First-principles data

Within isotropic Eliashberg theory in PBEsol, ScHfRu2 in Fm-3m is found to have a superconducting temperature by isotropic Eliashberg theory of 0.0 K.
Heusler ScPd2Sn was studied in isotropic Eliashberg theory in PBEsol, where its superconducting temperature by isotropic Eliashberg theory equals 2.4 K. Measurements on it find a superconducting temperature of 2.25 K (by transport measurements).
Within isotropic Eliashberg theory in PBEsol, D022 hafnium trialuminide is found to have a superconducting temperature by isotropic Eliashberg theory of 0.0 K.
CaLaHg4 in P6/mmm was studied in isotropic Eliashberg theory in PBEsol, where its superconducting temperature by isotropic Eliashberg theory equals 0.7 K.
Within isotropic Eliashberg theory in r²SCAN, KLaRu4P4 in P4/mmm is found to have a superconducting temperature by isotropic Eliashberg theory of 0.0 K.
SrCu2Ga in R-3m was studied in isotropic Eliashberg theory in PBEsol, where its superconducting temperature by isotropic Eliashberg theory equals 0.3 K.
C14 Laves phase ZrRe2 was studied in isotropic Eliashberg theory in PBEsol, where its superconducting temperature by isotropic Eliashberg theory equals 7.7 K. In the lab, ZrRe2 (P63/mmc) shows a superconducting temperature of 6.8 K (Laves).
LaTh2 in I4/mmm was studied in isotropic Eliashberg theory in PBEsol, where its superconducting temperature by isotropic Eliashberg theory equals 7.2 K.
Within isotropic Eliashberg theory in PBEsol, HfTiSi in I4/mmm is found to have a superconducting temperature by isotropic Eliashberg theory of 1.6 K.
Within isotropic Eliashberg theory in PBEsol, LaY in R-3m is found to have a superconducting temperature by isotropic Eliashberg theory of 5.5 K. As measured, LaY (phase not stated) has a superconducting temperature of 1.7 K.
AcPd in Cmcm was studied in isotropic Eliashberg theory in PBEsol, where its superconducting temperature by isotropic Eliashberg theory equals 0.0 K.
Within isotropic Eliashberg theory in PBEsol, NiAs-type niobium monosulfide is found to have a superconducting temperature by isotropic Eliashberg theory of 15.0 K.